Calculated properties

Calculations on a (110)-oriented tetragonal tantalum dioxide surface (#88) (6.8 Å film) with r2SCAN meta-GGA yield an electron affinity of 3.70 eV.
With BEEF-vdW, we obtain for monoclinic Sc₆As₂S (#12) an average DOS within approximately ±0.2 eV of the Fermi level of 1.020 states/eV per atom.
Calculations on a neutral Ti vacancy (13-fold site) in HfTi4N (P-1) (36-atom cell, from the pure elements) with HSE06 hybrid DFT (remark: doubtful: it includes the strain energy of another functional's geometry) yield a formation energy E_f of 3.37 eV.
Calculations on a (112̄0)-oriented trigonal cesium yttrium tin chloride CsYSnCl₆ surface (#149) (3.6 Å film) with HSE06 hybrid DFT yield a calculated min. direct gap of 4.014 eV.
Calculations on the (11-20) surface of Ag4Al3 (R3m) (4.4 Å film) with DFT-LDA yield a WF of 4.41 eV.
Calculations on neutral V_P (next to 2 Mo, 1 Nb and 3 Ta) in monoclinic tantalum niobium molybdenum phosphide TaNbMoP₃ (#8) (36-atom cell, from the pure elements) with r2SCAN meta-GGA yield a formation energy E_f of 4.17 eV.
Calculations on Hf_Ba (14-fold site) in hexagonal Ba₅Ga₅Sn intermetallic (#187) (1 in 15) with r2SCAN meta-GGA yield a lattice parameter a of 5.920 Å, a unit-cell parameter c of 10.93 Å, a mean dopant–neighbour distance over the 14 closest atoms of 3.360 Å and a per-atom volume change ΔV/V_0 of -3.540 %.
Calculations on orthorhombic ordered LaPtSi₁.₅Ge₀.₅ (#38) with rev-vdW-DF2 yield a calculated VBM–CBM gap of 0.00 eV.
With AM05, we obtain for a neutral Al vacancy (site 4 of 4) in FeAl5 (P21/m) (36-atom cell, Fe-rich) (remark: doubtful: it includes the strain energy of another functional's geometry) a formation energy E_f of 1.76 eV.
With SCAN+rVV10, we obtain for a neutral Fe interstitial in Fe9O10 (P-1) (38-atom cell, Fe-rich) (remark: not the ground state; doubtful: it includes the strain energy of another functional's geometry) a formation energy E_f of 1.03 eV.
Calculations on tetragonal CaMgCu intermetallic (#129) with r2SCAN meta-GGA yield an enthalpy of formation of -0.08 eV atom⁻¹.
With r2SCAN meta-GGA, we obtain for tetragonal Ti₂Ag intermetallic (#139) a lattice parameter a of 2.942 Å and a unit-cell parameter c of 11.84 Å. Measurements on it find a = 2.95 Å (MoSi2 type (C11b)).
With r2SCAN meta-GGA, we obtain for HfPt2Si2 (I4/mmm) an average DOS within approximately ±0.4 eV of the Fermi level of 0.491 states/eV per atom.
With evGW@r2SCAN, we obtain for BaSrW2O8 (I-4) a calculated VBM–CBM gap of 7.66 eV.
Calculations on the (100) surface plane of tetragonal TiPtPdAu intermetallic (#119) (7.9 Å film) with DFT (PBEsol) yield an average DOS within approximately ±0.2 eV of the Fermi level of 0.978 states/eV per atom.
Calculations on In substituting for B (site 1 of 2) in YAB (YAl3B4O12) (R32) (1 in 8) with DD-RSH-CAM yield a calculated largest gap near E_F of 8.608 eV and a calculated HOMO-LUMO energy gap ΔE_HL of 8.608 eV. In the lab, undoped YAl3B4O12 (R32) shows an optical gap of 7.29 eV (vacuum-ultraviolet transmission cutoff).